Simulation summary

At the PBEsol level, Ga₃In₂AsSb₄ [Cm] shows a V/N of 29.6 Å³ per atom. At the LDA level, TaMo₂SnSe₆S₂ [P6̄m2] shows a V/N of 20.1 Å³ per atom. According to r²SCAN, HgMg₅S₄Se₂ [Cm] has a V/N of 24.3 Å³ per atom. At the EAM (force field) level, Al₆AgAu [P4/mmm] shows a V/N of 16.8 Å³ per atom. At the Stillinger-Weber (force field) level, Cd3STe2 [Cm] shows a V/N of 30.7 Å³ per atom. At the PBEsol level, Sn2SSe [Pmn21] shows a V/N of 24.8 Å³ per atom. According to MEAM (force field), Fe [Fm3̄m] has a V/N of 11.8 Å³ per atom. When it is measured, the volume is 11.58 Å³/atom (diffraction). At the PBEsol level, InGa₂AsSb₂ [P3m1] shows a V/N of 28.4 Å³ per atom.